Simulation summary

[PBE+D3(BJ)] In₂SeS [P3̄m1, no. 164], 2D sheet, thickness of 2 layers: ionization energy = 5.78 eV
[DFT (PBEsol)] tetragonal ZrO₂ (100) surface, 9.1 Å thin film (remark: doubtful: it includes the strain energy of another functional's geometry): surface energy σ = 1.53 J/m2; vs observed: ZrO2 (tetragonal, P42/nmc): mean surface energy = 0.9 J/m² (powder, nanostructure, surface enthalpy, nanocrystalline, area from XRD crystallite size, oxide melt solution calorimetry)
[DFT (r2SCAN)] LaAgSb₂ (100) surface [P4/nmm, no. 129], 6.6 Å thin film: electronic density of states near the Fermi level (within about 0.2 eV) = 0.515 states/eV per atom
[revPBE+D3(BJ)] Ca3SSe2 [P-6m2]: reciprocal of the direction-averaged inverse hole effective mass = 0.625 m_e
[DFT (PBEsol)] Hf2SnSiO8 [I-4m2]: orientationally averaged electronic relative permittivity ε_r,∞ = 4.343, orientationally averaged refractive index in the long-wavelength limit = 2.084, n_e − n_o = 0.130
[MACE-MPA-0 (machine-learned potential)] Ta2AsP [Imm2], neutral P-on-As antisite, 36-atom cell, from the pure elements: defect formation energy = -0.71 eV
[AM05] Ge₅Si₉ [R3m, no. 160] (remark: doubtful: it includes the strain energy of another functional's geometry): formation energy from the elements = 0.02 eV per atom
[SevenNet-0 (machine-learned potential)] SbGaSe₂Te [R3m, no. 160], 2D sheet, 1 monolayer (remark: doubtful: it includes the strain energy of another functional's geometry): formation energy from the elements = -0.30 eV per atom
[DFT (r2SCAN)] In₄Al₂B₂Sb₇As [Amm2, no. 38]: formation energy from the elements = 0.00 eV per atom
[DFT (PBEsol)] wurtzite CdTe [P63mc], neutral O interstitial, 36-atom cell, Te-rich: defect formation energy = -0.22 eV
[MACE-MPA-0 (machine-learned potential)] Hf2ZrTiO8 [Pmm2]: formation energy from the elements = -3.45 eV per atom
[PBEsol+D3(BJ)+SOC] In₃GaP₄ [P4̄3m, no. 215] (remark: doubtful: it includes the strain energy of another functional's geometry): formation energy from the elements = -0.19 eV per atom
[DFT-LDA] PdNi₂ [I4/mmm, no. 139]: magnetic moment = 0.54 μB/atom
[DFT (PBE)] GeAsSe, sheet: electron affinity χ = 3.70 eV
[DFT (PBE)] Pb₄SnSe₅ (010) surface [R3̄m, no. 166], 4.3 Å thin film: ionization energy = 4.60 eV
[optB86b-vdW] HfTaN₂ [Amm2, no. 38], Zr-for-Hf substitution (Zr_Hf) (site 2 of 2), 16.7% Zr doping: electronic density of states near the Fermi level (within about 0.4 eV) = 0.320 states/eV per atom
[DFT (PBE)] Tl₅RbCl₅Br [Pmmm, no. 47], neutral vacant Cl site (Va_Cl) (site 1 of 3), 24-atom simulation cell (remark: doubtful): total magnetic moment per cell = 0.111 Bohr magnetons, highest spin magnetic moment among all atomic sites = 0.006 Bohr magnetons
[DFT (PBEsol)] CoNi₃B₂ [Fmm2, no. 42]: lattice parameter along the a axis = 4.185 Å, lattice constant b = 6.952 Å, c-axis lattice parameter = 6.965 Å
[DFT (PBE)] SrAl₂Si₂, thin (112̄0)-oriented layer, around 8 Å in thickness, indices relative to the ordered structure's axes, outermost Sr exchanged for Ca: ionization energy = 4.14 eV
[DFT (PBE)] CuPt (110) surface [P4/mmm, no. 123], 3.9 Å thin film: avg. NN distance r_NN = 2.638 Å, separation of the film's two opposite outermost atomic planes = 1.997 Å, smallest interatomic separation = 2.638 Å
[DFT (r2SCAN)] ScInO₃ [R3c, no. 161]: modulus of rigidity (Hill average) = 76.12 GPa, Young's modulus (Voigt–Reuss–Hill average) = 200.4 GPa, max. Γ phonon freq. (computed cell) = 637.4 1/cm, enthalpy of mixing ΔH_mix from the R3̄c end members In₂O₃ and Sc₂O₃ = 18.69 meV per atom, Poisson's ratio (Voigt–Reuss–Hill average) = 0.317, longitudinal acoustic velocity (polycrystalline average) = 7.090 km/s
[DFT (PBE)] HgAlInS₂Se₂ [C2, no. 5], Ga-for-Hg substitution (Ga_Hg), substitution level 1/5: theoretical max. energy gap near E_F = 1.253 eV, theoretical occupied-unoccupied gap = 0.000 eV
[DFT (PBEsol)] WPt (101) surface [P4/mmm, no. 123], 11.4 Å thin film: electronic density of states near the Fermi level (within about 0.2 eV) = 0.970 states/eV per atom
[r²SCAN+D3(BJ)] 10H-PbI₂, 2D sheet, thickness of 3 layers: theoretical lowest direct bandgap = 2.762 eV; vs observed: PbI2 (R-3m): band gap = 2.98 eV (film, 1 layer, scanning tunnelling spectroscopy)
[PBE+D3(BJ)] Ga₂AlSb₃ (100) surface [Imm2, no. 44], 8.7 Å thin film: electron affinity χ = 3.99 eV
[DFT (PBEsol)] β-BeO (001) surface, 6.7 Å thin film: electron affinity χ = 1.65 eV; vs observed: BeO (P63mc): electron affinity = 1.5 eV
[DFT (PBEsol)] CoGa2O4 [I41/amd]: highest spin magnetic moment among all atomic sites = 2.448 Bohr magnetons
[DFT (r2SCAN)] SnGe [F-43m], (110) surface, 4.3 Å film, hydrogen-capped: electron affinity χ = 3.22 eV
[PBE+D3(BJ)] Sb2SeTe2 [Pm]: V/N = 29.8 Å3/atom; vs observed: Sb2SeTe2 (R-3m): volume = 30.32 Å³/atom (302 K, diffraction)
[rev-vdW-DF2] InGa₂N₃ [P6₃/mcm, no. 193]: formation energy from the elements = 0.04 eV per atom
[DFT (PBEsol)] Mg2Sn2As3 [R3m], (11-20) surface, 6.1 Å film (remark: doubtful: it includes the strain energy of another functional's geometry): surface energy σ = 0.63 J/m2
[RPBE] YMnAs2 [P4/nmm], (100) surface, 7.7 Å film (remark: doubtful: it includes the strain energy of another functional's geometry): surface energy σ = 1.05 J/m2